Simulation summary

Calculations on MnLi2N2 in P-3m1 with r2SCAN+rVV10 yield a theoretical maximum bandgap in the neighbourhood of the Fermi energy of 1.121 eV and a theoretical E_gap (HOMO-LUMO) of 1.121 eV. With rev-vdW-DF2, we obtain for ordered W0.75Mo0.25S0.25Se1.75 in P3m1 a theoretical maximum bandgap in the neighbourhood of the Fermi energy of 0.736 eV and a theoretical E_gap (HOMO-LUMO) of 0.736 eV. Calculations on a neutral Mo-on-W antisite (next to 4 S and 2 Se) in W2Mo2S5Se3 in Pm (24-atom cell) with GFN1-xTB (tight binding) yield a theoretical maximum bandgap in the neighbourhood of the Fermi energy of 1.244 eV and a theoretical E_gap (HOMO-LUMO) of 1.244 eV. Calculations on Si substituting for Al (site 3 of 5) in GaAl5N6 in P3m1 (20% Si) with DFT-r2SCAN yield a theoretical maximum bandgap in the neighbourhood of the Fermi energy of 3.233 eV and a theoretical E_gap (HOMO-LUMO) of 0.000 eV. When ZnO (phase not stated) is measured, the band gap is 3.35 eV (bulk literature value). Calculations on rock-salt ZnO in Fm-3m with PBE0@PBE yield a theoretical maximum bandgap in the neighbourhood of the Fermi energy of 3.195 eV and a theoretical E_gap (HOMO-LUMO) of 3.195 eV. Calculations on TiSiO4 in Cmmm with DFT-PBE yield a theoretical maximum bandgap in the neighbourhood of the Fermi energy of 1.055 eV and a theoretical E_gap (HOMO-LUMO) of 1.055 eV. With DFT-r2SCAN, we obtain for neutral interstitial F in ordered Cd0.5Hg0.5S0.5Se0.5 in R3m (28-atom supercell) a theoretical maximum bandgap in the neighbourhood of the Fermi energy of 0.315 eV and a theoretical E_gap (HOMO-LUMO) of 0.000 eV. With HSE06@PBE, we obtain for ordered Mg0.75Zn0.25S in Cmmm a theoretical maximum bandgap in the neighbourhood of the Fermi energy of 2.280 eV and a theoretical E_gap (HOMO-LUMO) of 2.280 eV. Measurements on undoped PbSe0.5Te0.5 (alloy, Fm-3m) find a band gap of 0.3 eV (300 K, optical gap). Calculations on substitutional Al on the Pb site in ordered PbSe0.5Te0.5 in R-3m (sublattice concentration 1/14) with DFT-PBEsol yield a theoretical maximum bandgap in the neighbourhood of the Fermi energy of 0.656 eV and a theoretical E_gap (HOMO-LUMO) of 0.000 eV. With DFT-PBE, we obtain for a neutral Sn-on-Si antisite (site 3 of 3) in ordered Sn0.5Si0.5C in P3m1 (36-atom supercell) a theoretical maximum bandgap in the neighbourhood of the Fermi energy of 1.132 eV and a theoretical E_gap (HOMO-LUMO) of 1.132 eV. With HSE06+D3(BJ), we obtain for a neutral N vacancy (next to 1 Al and 3 Sc) in ScAl2N3 in P63mc (48-atom cell) a theoretical maximum bandgap in the neighbourhood of the Fermi energy of 1.374 eV, a theoretical E_gap (HOMO-LUMO) of 0.721 eV, a total spin magnetic moment of the cell of 1 μ_B and a largest local magnetic moment (spin contribution) of 0.074 μ_B. Experimentally, undoped Si3N4 (P31c) has an optical gap of 5.6 eV (powder, diffuse reflectance edge). Calculations on substitutional S on the N site (site 2 of 4) in α-Si3N4 (sublattice concentration 1/16) with PBE+D3 (remark: doubtful: the moment doesn't fit the electron count, so bands are partly filled on this k-mesh) yield a theoretical maximum bandgap in the neighbourhood of the Fermi energy of 2.772 eV and a theoretical E_gap (HOMO-LUMO) of 0.000 eV. With rev-vdW-DF2, we obtain for a neutral S interstitial in ordered MoS0.5Se1.5 in P3m1 (24-atom supercell) a theoretical maximum bandgap in the neighbourhood of the Fermi energy of 0.399 eV and a theoretical E_gap (HOMO-LUMO) of 0.399 eV. Measurements on undoped AlAgSe2 (I-42d) find a band gap of 2.7 eV (powder, diffuse reflectance). With PBE+D3(BJ), we obtain for substitutional Cd on the Ag site in AlAgSe2 in I212121 (-1.5% (100) epitaxial strain, dopant fraction 1/8) a theoretical maximum bandgap in the neighbourhood of the Fermi energy of 0.978 eV and a theoretical E_gap (HOMO-LUMO) of 0.000 eV. Measurements on undoped Ga2O3 (C2/m) find a band gap of 4.8 eV. Calculations on N substituting for O (site 3 of 3) in β-Ga2O3 in C2/m (1 in 18) with r2SCAN+D3(BJ) yield a theoretical maximum bandgap in the neighbourhood of the Fermi energy of 2.120 eV and a theoretical E_gap (HOMO-LUMO) of 2.120 eV. Calculations on ordered Ga0.5Al0.5P0.5As0.5 in Pmm2 with AM05 yield a theoretical maximum bandgap in the neighbourhood of the Fermi energy of 1.234 eV and a theoretical E_gap (HOMO-LUMO) of 1.234 eV. Calculations on substitutional Se on the S site (next to 3 Bi) in BiSb3S2Te4 in Cm (sublattice concentration 1/6) with DFT-HSE06 yield a theoretical maximum bandgap in the neighbourhood of the Fermi energy of 0.667 eV and a theoretical E_gap (HOMO-LUMO) of 0.667 eV. Calculations on half-Heusler ZrCoSb in F-43m with r2SCAN+rVV10 yield a theoretical maximum bandgap in the neighbourhood of the Fermi energy of 1.202 eV and a theoretical E_gap (HOMO-LUMO) of 1.202 eV. Calculations on ordered Mg0.125Zn0.875O in P3m1 with DFT (LDA) yield a theoretical maximum bandgap in the neighbourhood of the Fermi energy of 0.771 eV and a theoretical E_gap (HOMO-LUMO) of 0.771 eV. Calculations on ordered In0.25Ga0.75Se in P3m1 with PBEsol+D3 yield a theoretical maximum bandgap in the neighbourhood of the Fermi energy of 0.595 eV and a theoretical E_gap (HOMO-LUMO) of 0.595 eV. With mBJ, we obtain for ordered Hf0.5Zr0.5SiO4 in I-4m2 a theoretical maximum bandgap in the neighbourhood of the Fermi energy of 5.883 eV and a theoretical E_gap (HOMO-LUMO) of 5.883 eV. With HSE06@PBE, we obtain for a neutral Te-site vacancy (site 3 of 4) in ordered W0.25Mo0.75Te2 in Imm2 (24-atom supercell) a theoretical maximum bandgap in the neighbourhood of the Fermi energy of 0.574 eV and a theoretical E_gap (HOMO-LUMO) of 0.574 eV. With AM05, we obtain for Zn substituting for In in BiInO3 in R32 (25% Zn) a theoretical maximum bandgap in the neighbourhood of the Fermi energy of 1.900 eV and a theoretical E_gap (HOMO-LUMO) of 0.000 eV. With HSE06@PBE, we obtain for substitutional Sb on the As site (next to 2 Al and 2 Ga) in AlGa2As3 in P2 (sublattice concentration 1/12) a theoretical maximum bandgap in the neighbourhood of the Fermi energy of 1.101 eV and a theoretical E_gap (HOMO-LUMO) of 1.101 eV. Measurements on Cs2SnBr2I4 (alloy, Fm-3m) find a band gap of 1.4 eV (film, from diffuse reflectance spectra). With PBE0, we obtain for Cl substituting for Br in Cs2SnBr2I4 in I4/mmm (1 in 8) (remark: doubtful) a theoretical maximum bandgap in the neighbourhood of the Fermi energy of 2.314 eV. Calculations on GeSi11 in P3m1 with B3LYP yield a theoretical maximum bandgap in the neighbourhood of the Fermi energy of 1.643 eV and a theoretical E_gap (HOMO-LUMO) of 1.643 eV. Calculations on schafarzikite-type NiSb2O4 with r2SCAN+rVV10 (remark: not the ground state) yield a theoretical maximum bandgap in the neighbourhood of the Fermi energy of 1.224 eV and a theoretical E_gap (HOMO-LUMO) of 1.224 eV. When NaSb3F10 (P63) is measured, the optical gap is 5.0 eV (at an unstated temperature). With RPBE, we obtain for NaSb3F10 in P63 a theoretical maximum bandgap in the neighbourhood of the Fermi energy of 5.008 eV and a theoretical E_gap (HOMO-LUMO) of 5.008 eV. Calculations on a neutral Sn-site vacancy (site 2 of 2) in Sn3TiO8 in Cmmm (24-atom supercell) with DFT-PBE yield a theoretical maximum bandgap in the neighbourhood of the Fermi energy of 1.713 eV and a theoretical E_gap (HOMO-LUMO) of 0.000 eV. With DFT-HSE06, we obtain for Li substituting for Cd in CdHgBr4 in P-4m2 (under +2% of biaxial strain in the (001) plane, 1 in 4) a theoretical maximum bandgap in the neighbourhood of the Fermi energy of 2.242 eV, a theoretical E_gap (HOMO-LUMO) of 0.091 eV, a total spin magnetic moment of the cell of 1 μ_B and a largest local magnetic moment (spin contribution) of 0.111 μ_B. Calculations on a neutral Se vacancy in a sheet of WSSe (36-atom cell) with HSE06@PBE yield a theoretical maximum bandgap in the neighbourhood of the Fermi energy of 1.792 eV and a theoretical E_gap (HOMO-LUMO) of 1.792 eV. Calculations on AuLiI4 in P21/c with HSE06@PBE yield a theoretical maximum bandgap in the neighbourhood of the Fermi energy of 2.140 eV and a theoretical E_gap (HOMO-LUMO) of 1.092 eV.